Calculated properties

VCr₂S₆ [P-31m, #162] by DFT-HSE06 → calculated band gap 0.00 eV
RbMg₄Sb₃ [P4/mmm, #123] by PET-MAD-S 1.6+D3(BJ) (machine-learned potential) → bulk modulus 26 GPa
K₂PbHgCl₆ [R3, #146] by DFT-PBEsol → volume 30.0 Å³ per atom
MnReRh4Al6 [I4/mmm] by PBEsol+SOC (remark: doubtful: it includes the strain energy of another functional's geometry) → energy of mixing from MnRh2Al3 and ReRh2Al3 in the P4/mmm structure -18.29 meV/atom
NaLiRaSnSe4 [I-4], +3.6% uniaxial strain along [001] by DFT-PBEsol → volume 29.0 Å³ per atom
AuCuGa2TeSe3 [Cm] by DFT-r2SCAN → highest zone-centre vibration of the computed cell 245.6 cm⁻¹, energy of mixing from AuCuGa2Te4 and AuCuGa2Se4 in the I-42m structure 10.45 meV/atom
Rh₄IrPtCu₆ [Cm, #8] by DFT-PBEsol → volume 12.7 Å³ per atom
NbRu₃ [R-3m, #166] by DFT-HSE06 → calculated band gap 0.00 eV [measured: NbRu3 (phase not stated): band gap 0 eV (a metal, no gap)]
CsK4Cl5 [Immm] by mTASK → calculated band gap 9.36 eV
Co₂Pt₂IrAl [P4mm, #99], keeping the Co₂Pt₂NiAl lattice by LDA+SOC → net moment 0.50 μB per atom
Al₂S₃ [Cc, #9] by DFT-HSE06 → density 2.261 g/cm³, mean distance to the nearest neighbour 2.221 Å, lattice constant a 11.34 Å, lattice constant b 6.497 Å, lattice constant c 7.027 Å, β of the conventional cell 121.6 ° [measured: Al2S3 (wurtzite, P63mc): density 2.55 g/cm³]
Ti₃NbCu₂Al₆ [R3m, #160] by PET-OMat-S (machine-learned potential) → shear modulus (Hill average) 92.69 GPa, Young's modulus (Hill average) 222.4 GPa, highest zone-centre vibration of the computed cell 514.8 cm⁻¹, energy of mixing from Nb2CuAl3 and Ti2CuAl3 in the R-3m structure -3.297 meV/atom, Poisson's ratio (Hill average) 0.200, longitudinal speed of sound in a polycrystal 7.215 km/s
AgCuGa₂S₂Te₂ [C2, #5] by DFT-r2SCAN → energy of formation -0.46 eV per atom
C₆H₄ClNO₂ [P1, #1], under 1 GPa by HSE06+D3(BJ) (remark: without LO-TO splitting) → top optical phonon 3256 cm⁻¹
RbCl2 [I4/mmm] by r2SCAN+D3(BJ)-ATM → volume 34.0 Å³ per atom
TiFeIrIn [F-43m, #216] by DFT-r2SCAN → highest zone-centre vibration of the computed cell 278.1 cm⁻¹
MgBe2Se3 [Cc] by DFT-r2SCAN → lattice constant a 6.624 Å, lattice constant b 11.59 Å, lattice constant c 6.564 Å, density 3.880 g/cm³, mean distance to the nearest neighbour 2.287 Å, β of the conventional cell 108.4 °
ordered Ga₀.₅Al₀.₅N [R-3m, #166], uniaxially strained by +0.8% along [11-20] by DFT-HSE06 → calculated smallest direct gap 4.165 eV
YMn₂Pb₂ [I4/mmm, #139] by DFT-PBEsol (remark: not the ground state) → net moment 0.97 μB per atom
Pb5C2Ge3 [Cm] by DFT (LDA) → volume 23.8 Å³ per atom
post-perovskite MgGeO₃, +2% biaxial strain parallel to (010) by DFT-HSE06 → calculated smallest direct gap 4.353 eV [measured: unstrained MgGeO3 (Pbca): optical gap 5.68 eV (polycrystal, 295 K, diffuse reflectance)]
Sr₂NiCuSb₂ [P-6m2, #187], +1.2% biaxial strain parallel to (0001) by MACE-MPA-0 (machine-learned potential) → energy relative to the unstrained cell 2.847 meV/atom, mean in-plane stress, positive in tension 1.441 GPa
CaIn₂PbBr₆ [R3, #146] by SevenNet-0 (machine-learned potential) (remark: without LO-TO splitting) → top optical phonon 160 cm⁻¹
K3NaC4N4 [Fmm2] by DFT-PBEsol → volume 20.5 Å³ per atom
PdAl2 [P-62m] by MACE-MPA-0 (machine-learned potential) → lowest optical phonon at the zone centre (negative if imaginary) 59.86 cm⁻¹
SrIr₃Ga₂ [P6/mmm, #191] by AM05 → calculated band gap 0.00 eV
ordered Mg₀.₂Hg₀.₈S₀.₈Se₀.₂ [R3m, #160], +0.8% biaxial strain parallel to (0001) by PBEsol+D3(BJ) → energy relative to the unstrained cell 0.796 meV/atom, mean in-plane stress, positive in tension 0.639 GPa
SrRu₂SiP [I4mm, #107] by DFT-PBEsol → energy of formation -0.84 eV per atom
Cs₂PuCl₆ [P-3m1, #164] by DFT-PBEsol → volume 31.5 Å³ per atom [measured: volume 32.26 Å³/atom (diffraction)]
Ba₂Y₂LiAg₃ [I4mm, #107], uniaxially strained by -1% along [001] by DFT-PBEsol → density of states within about 0.2 eV of the Fermi level 0.880 states/eV per atom, energy relative to the unstrained cell 0.356 meV/atom, uniaxial stress, positive in tension -0.415 GPa
MgGaAlSeSTe2 [P1], +1% biaxial strain in the (010) plane by GW (G0W0 from r2SCAN) → calculated band gap 3.15 eV
ScFeO₃ [R-3c, #167] by DFT-HSE06 (remark: doubtful: it includes the strain energy of another functional's geometry) → energy of formation -2.56 eV per atom